Computed values

formula; space group; system; theory; remark; result; experimental value
ZrSe2Br2; C2/m; -; rVV10; -; volume per atom 27.9 Å^3/atom; -
cotunnite-type calcium fluoride; -; -; PBEsol; -; "isotropic shear modulus μ (Hill approximation) 32.28 GPa; Young's modulus E in the Hill approximation 85.11 GPa; E − E_fluorite 41.68 meV atom⁻¹; Poisson's ratio (Hill) 0.319; v_L (polycrystal) 5.844 km/s"; "CaF2 (Fm-3m): Poisson's ratio = 0.284 (273.1 K, Hill average of single-crystal constants); CaF2 (cubic, Fm-3m): shear modulus = 42 GPa (polycrystal, 293 K), Young's modulus = 108 GPa (293 K, polycrystal average from single-crystal data); CaF2 (fluorite, Fm-3m): longitudinal speed of sound = 6.667 km/s (298 K, Hill average of single-crystal constants, pulse ultrasonic)"
Ba3Zn3SbAs2H3; R3; -; TM; doubtful: the cell isn't fully relaxed; volume per atom 20.8 Å^3/atom; -
3R-WS2; R3m; +2.4% uniaxial strain along [1-100], other dimensions held; rev-vdW-DF2; -; "E_strained − E_unstrained 6.942 meV atom⁻¹; uniaxial stress (+ tensile, − compressive) 5.401 GPa"; -
ZrCuGa2; P4/nmm; -; PBEsol; -; "stiffness matrix element C33 166.5 GPa; stiffness matrix element C44 61.90 GPa; Poisson's ratio (Hill) 0.255; v_L (polycrystal) 5.155 km/s; shear sound speed (polycrystalline) 2.954 km/s; Debye temperature from elastic wave velocities 386.5 K"; -
TaAlCu4; F-43m; -; SevenNet-l3i5 (machine-learned potential); -; bulk modulus B 147 GPa; -
GaCl2I; C2/m; at 4.5 GPa; optPBE-vdW; without LO-TO splitting; highest-frequency Γ mode without LO–TO splitting 401 cm⁻¹; -
calcium zinc oxysulfide; P63mc; -1.5% uniaxial strain along [11-20]; LDA+U; -; calculated direct gap E_g,dir 2.702 eV; CaZnOS (P63mc): optical gap = 4.5 eV (the peak of the host exciton's band, not its onset, at 10 K, by luminescence excitation spectroscopy, on a powder)
VSiW; I4mm; -; SevenNet-l3i5 (machine-learned potential); -; "stiffness matrix element C44 61.15 GPa; Poisson's ratio (Hill) 0.382; v_L (polycrystal) 5.420 km/s; shear sound speed (polycrystalline) 2.369 km/s; Debye temperature from elastic wave velocities 331.4 K"; -
SnWS4; Cm; -; LDA; -; volume per atom 19.4 Å^3/atom; -
SrAu2O2; I41/amd; -; HSE06; -; E_form -1.08 eV/atom; -
AlBN2; Pmn21; -1.5% biaxial strain in the (001) plane; HSE06; -; calculated E_gap 5.77 eV; -